TiVTa2O8 [#44]
functional: HSE06
Hill-averaged shear modulus GH: 99.08 GPa
modulus of elasticity (Hill average): 254.5 GPa
frequency of the highest optical mode at Γ in the computed cell: 852.1 cm-1
max. atomic spin moment ms: 2.276 Bohr magnetons
energy relative to the composition-weighted average of TiTaO4 and VTaO4 in their I41md forms: 28.84 meV per atom
isotropic Poisson ratio (VRH): 0.284

ScMgAl [#74]
functional: HSE06
calculated band gap: 0.00 eV

barium triselenide [#63]
functional: PET-OMat-S+D3(BJ) (machine-learned potential)
ΘD (elastic): 131.8 K

Y3Ir2CuAl3 [#189], in the unit cell of Y3Ni2CuAl3
functional: LDA
density of states within about 0.2 eV of the Fermi energy: 0.527 states/eV per atom

La6Sn2ON [#225]
functional: WC
atomic volume: 25.4 A^3/atom

Cd4ZnTe5 [#160]
functional: rVV10
remark: doubtful: it includes the strain energy of another functional's geometry
E_f: -0.38 eV/atom

MgZnO2 [P63mc], at 6 GPa
functional: TPSSh
calculated direct band gap: 2.775 eV
lab value: MgZnO2 (alloy, P63mc): band gap = 4.5 eV (film)

La3Fe6Si2Ge [#12]
functional: r²SCAN
mass density: 6.386 g cm⁻³
avg. NN distance rNN: 2.513 angstrom
lattice parameter a: 7.168 angstrom
b-axis length: 12.42 angstrom
lattice constant c: 5.674 angstrom
β (conventional cell): 114.9 deg

BaPtSn3 [#107]
functional: r²SCAN
atomic volume: 27.1 A^3/atom

InGaNSb [#160]
functional: PET-MAD-S 1.6 (machine-learned potential)
remark: doubtful: it relaxed to a cell whose proportions differ from the given one's by over 8%
atomic volume: 21.2 A^3/atom

PbBrI [#166], ε_biax = +1% in the (0001) plane
functional: PET-OMAD-S+D3(BJ) (machine-learned potential)
strain-induced change in total energy: 0.435 meV per atom
direction-averaged in-plane stress σip (positive for tension): 0.196 GPa

NbWSi2C4 [#156]
functional: PBEsol
remark: without LO-TO splitting
highest optical phonon frequency at Γ: 807 cm-1

In5P2As3 [#119]
functional: r²SCAN
E_f: -0.38 eV/atom

La2Al2Te [#166]
functional: r²SCAN
atomic volume: 29.1 A^3/atom

Sc6N3S2O [#12]
functional: r²SCAN
atomic volume: 13.3 A^3/atom

Sc3InB4 [Pmmm]
functional: PBEsol
remark: without LO-TO splitting
highest optical phonon frequency at Γ: 819 cm-1